First-principles data

BiIn4S12Sb3 (#6) was studied in r²SCAN+D3(BJ)-ATM, where its average volume per atom equals 23.8 Å3/atom.
Within DFT (r2SCAN), BeMgSe3Zn (#156) is found to have an average volume per atom of 22.0 Å3/atom.
Within hybrid DFT (HSE06), Al2In3N2P3 (#160) (under uniaxial strain of +1.2% in the [1-100] direction) is found to have an average volume per atom of 19.3 Å3/atom.
GeMg6O8 (#225) (at a pressure of 6 GPa) was studied in rigid-ion Morse (force field), where its average volume per atom equals 9.8 Å3/atom.
IrO4Ru (#65) (1:1 superlattice) was studied in DFT (PBEsol), where its average volume per atom equals 10.4 Å3/atom.
Within DFT (r2SCAN), BiGa2O8P (#65) is found to have an average volume per atom of 10.0 Å3/atom.
AgAl2Au2Mg (#164) was studied in DFT (r2SCAN), where its average volume per atom equals 16.8 Å3/atom.
Within rVV10, ordered In0.75Ga0.25Se0.5S0.5 (#8) is found to have an average volume per atom of 25.7 Å3/atom.
Pt2ScZn (#139) (under uniaxial strain of -1.5% in the [100] direction) was studied in r²SCAN+SOC, where its average volume per atom equals 15.5 Å3/atom.
Ga3Hg3I3SeTe2 (#157) was studied in optB88-vdW, where its average volume per atom equals 33.0 Å3/atom.
KMg4Sb3 (#166) was studied in WC, where its average volume per atom equals 30.2 Å3/atom.
Within DFT (PBEsol), BiNa2O6Ta (#146) (at a pressure of 2 GPa) is found to have an average volume per atom of 12.3 Å3/atom.
MgLaNi2Zn2 (P-3m1) was studied in SevenNet-0 (machine-learned potential), where its average volume per atom equals 17.9 Å3/atom.
Y3AsS2 (P-3m1) was studied in DFT-LDA, where its average volume per atom equals 21.0 Å3/atom.
Within hybrid DFT (HSE06), As2CuHg2O8 (#2) (remark: doubtful: two programs disagree under PBEsol) is found to have an average volume per atom of 15.3 Å3/atom.
BrNa (#136) was studied in DFT (PBEsol), where its average volume per atom equals 36.3 Å3/atom. Experiment gives BrNa (Fm-3m) a volume of 26.64 Å³/atom (diffraction).
Within PET-OMat-S (machine-learned potential), Al3CuRu2 (#123) is found to have an average volume per atom of 13.5 Å3/atom.
trigonal Se (biaxial ε∥ = -1%, (0001) plane) was studied in rev-vdW-DF2, where its average volume per atom equals 25.0 Å3/atom. Experimentally, unstrained Se (P3121) has a volume of 26.10 Å³/atom (diffraction).
VIrGe (F-43m) was studied in DFT (r2SCAN), where its average volume per atom equals 16.3 Å3/atom.
CoPtTiW (#47) was studied in HSEsol, where its average volume per atom equals 13.6 Å3/atom.
Within hybrid DFT (HSE06), ordered Ge0.375Si0.625 (#160) is found to have an average volume per atom of 21.1 Å3/atom.
Within DFT (PBEsol), Fe7N2Zn (#139) is found to have an average volume per atom of 10.6 Å3/atom.
NiTiV3Zn (#139) was studied in BEEF-vdW, where its average volume per atom equals 13.7 Å3/atom.
Within PET-OMAD-S (machine-learned potential), AgIrMg4Sn2 (#187) is found to have an average volume per atom of 19.9 Å3/atom.
Zn4InGaO7 (P63/mmc) (-1.2% biaxial strain in the (0001) plane) was studied in MACE-MPA-0 (machine-learned potential), where its average volume per atom equals 12.2 Å3/atom.
Pt3Hg2 (P-3m1) was studied in HISS, where its average volume per atom equals 17.0 Å3/atom.
Within hybrid DFT (HSE06), Ta4Nb2Mo3W3 (I4/mmm) is found to have an average volume per atom of 16.6 Å3/atom.
AlGeTe2 (R-3m) was studied in DFT (PBEsol), where its average volume per atom equals 24.8 Å3/atom.
AgBi2Sc3Se8 (#160) was studied in DFT (r2SCAN), where its average volume per atom equals 27.6 Å3/atom.
Within hybrid DFT (HSE06), Ni3SnN (Pm-3m) is found to have an average volume per atom of 11.5 Å3/atom.
Within DFT (PBEsol), GePb2 (#156) is found to have an average volume per atom of 34.6 Å3/atom.
Within DFT (PBEsol), CaNPd (#123) is found to have an average volume per atom of 15.9 Å3/atom.